Calculated properties

[HSE] B3 Cs1 N6 Ra4 (Im-3m): computed smallest valence-to-conduction band separation at the same k-point = 3.21 eV
[HSE] CaMg4Te5 (C2/m): computed smallest valence-to-conduction band separation at the same k-point = 2.06 eV, computed band gap in the presence of spin-orbit coupling = 1.26 eV
[r²SCAN] Ba1 Se4 Sn1 Zn1 (Ama2): computed smallest valence-to-conduction band separation at the same k-point = 2.23 eV
[HSE] sulvanite-type Cu3NbTe4: computed smallest valence-to-conduction band separation at the same k-point = 2.01 eV, computed band gap in the presence of spin-orbit coupling = 1.41 eV
[HSE] pyrochlore Ca2Sb2O7: computed smallest valence-to-conduction band separation at the same k-point = 1.44 eV
[HSE] H4 Mn1 N2 (P4_2/nmc): computed smallest valence-to-conduction band separation at the same k-point = 3.20 eV
[r²SCAN+U] DyNiPtO4 (P-1) (remark: 4f levels left out): computed smallest valence-to-conduction band separation at the same k-point = 0.49 eV
[r²SCAN] anti-Ruddlesden-Popper Ca4Sb2O: computed smallest valence-to-conduction band separation at the same k-point = 1.54 eV
[r²SCAN] Zn3WO5 (P-62c): computed smallest valence-to-conduction band separation at the same k-point = 2.09 eV
[HSE] Ca1 O1 Te1 Zn1 (P6_3mc): computed smallest valence-to-conduction band separation at the same k-point = 2.53 eV
[HSE] F2 Sr1 (Pnma): computed smallest valence-to-conduction band separation at the same k-point = 9.42 eV
[HSE] BaCrSb (P4/nmm): computed smallest valence-to-conduction band separation at the same k-point = 0.14 eV
[r²SCAN] LuZn3WN5 (P21): computed smallest valence-to-conduction band separation at the same k-point = 3.03 eV
[HSE] defect chalcopyrite ZnAl2Se4: computed smallest valence-to-conduction band separation at the same k-point = 3.30 eV [observed: band gap = 3.52 eV (13 K, optical energy gap)]
[HSE] Fr4 Sn1 Te4 (P-43m): computed smallest valence-to-conduction band separation at the same k-point = 2.12 eV
[HSE] barite-type CsClO4: computed smallest valence-to-conduction band separation at the same k-point = 7.77 eV, computed band gap in the presence of spin-orbit coupling = 7.73 eV